According to r2SCANh, alpha-AgGaO2 has a calculated E_gap of 1.89 eV. In the lab, it shows an optical gap of 2.4 eV (powder, optical onset).
According to HSE, orthorhombic AgZnInSe3 (C222_1) has a calculated E_gap of 1.25 eV.
According to r²SCAN, rhombohedral Mg2CdWO6 (R3) has a calculated E_gap of 3.19 eV.
At the r²SCAN level, Lu2Co2Al (Immm) shows a calculated E_gap of 0.00 eV.
At the HSE level, monoclinic In2S5 (C2/m) shows a calculated E_gap of 1.40 eV.
According to G0W0 with spin-orbit coupling, tetragonal Hf3SiO8 (I-42m) has a calculated E_gap of 6.90 eV.
At the G0W0 with spin-orbit coupling level, Mg4Te3S (Pmm2) shows a calculated E_gap of 3.43 eV.
According to HSE, monoclinic Rb2WO4 (C2/m) has a calculated E_gap of 6.17 eV.
At the HSE level, orthorhombic Mg2CdSeS2 (Cmc2_1) shows a calculated E_gap of 3.39 eV.
At the rev-vdW-DF2 level, rhombohedral Sr2N (R-3m) shows a calculated E_gap of 0.00 eV.
At the r²SCAN level, tetragonal NdNi2As2 (I4/mmm) (remark: 4f levels left out) shows a calculated E_gap of 0.00 eV.
According to G0W0 with spin-orbit coupling, Bi4O4Se3 (Amm2) has a calculated E_gap of 0.89 eV.
At the r2SCANh level, monoclinic Cu16Cd7GeSi8Se24S8 (Cm) shows a calculated E_gap of 1.71 eV.
At the r²SCAN level, tetragonal SmPd5As (P4/mmm) (remark: 4f levels left out) shows a calculated E_gap of 0.00 eV.
At the G0W0 with spin-orbit coupling level, tetragonal Pb2IBrF2 (P4/nmm) shows a calculated E_gap of 3.20 eV.
At the HSE level, tetragonal RbPrTe4 (P4/nbm) (remark: 4f levels left out) shows a calculated E_gap of 0.83 eV.
According to r2SCAN+rVV10, CuPt-ordered In2SbAs (R3m) has a calculated E_gap of 0.00 eV. In the lab, InAs0.50Sb0.50 (alloy, zinc blende, F-43m) shows a band gap of 0.11 eV (film, 5 K, magneto-infrared transmission).
At the DD-r2SCANH level, cubic NaPrTe2 (Fd-3m) (remark: 4f levels left out) shows a calculated E_gap of 1.99 eV.
According to HSE, monoclinic CuBeGaSe3 (Cm) has a calculated E_gap of 1.78 eV.
According to DD-r2SCANH with spin-orbit coupling, wurtzite ZnTe (P6_3mc) has a calculated E_gap of 2.34 eV. In experiments on ZnTe (P63mc), the band gap is 2.3 eV (nanostructure, micro-photoluminescence of single nanowires at room temperature).
At the HSE level, monoclinic Ag3V4O12 (P2/c) shows a calculated E_gap of 1.30 eV.
According to HSE, ZnTiN2 (Pna21) has a calculated E_gap of 3.54 eV.
According to r²SCAN, Sr2CaAlO4F (Fmmm) has a calculated E_gap of 5.25 eV.
According to HSE, monoclinic ordered Sc0.125Ga0.875N (Cm) has a calculated E_gap of 3.38 eV.
At the r2SCANh level, TlCu15Zn8Ge8S32 (P-4) shows a calculated E_gap of 1.09 eV.
At the HSE06+D3 level, monoclinic ScSb15Br48 (Cm) shows a calculated E_gap of 3.55 eV.
According to r2SCAN+rVV10, monoclinic GaTe (C2/m) has a calculated E_gap of 1.28 eV. As measured, it has a band gap of 1.65 eV (micro-photoluminescence).
According to HSE, SnV16Si7O56 (R-3) has a calculated E_gap of 3.83 eV.
At the HSE level, Cu2MgSnTe4 (I-4) shows a calculated E_gap of 0.71 eV.
At the HSE level, monoclinic Pb16Zn4Ti3GeNb8O48 (Cm) shows a calculated E_gap of 2.99 eV.
According to HSE, BeAl2O4 (Pnma) has a calculated E_gap of 8.34 eV. When it is measured, the band gap is 9.0 eV (single crystal, 300 K, estimate from VUV reflection and luminescence excitation spectra).
At the r²SCAN level, monoclinic Zr8Ge7RuO32 (C2) shows a calculated E_gap of 0.91 eV.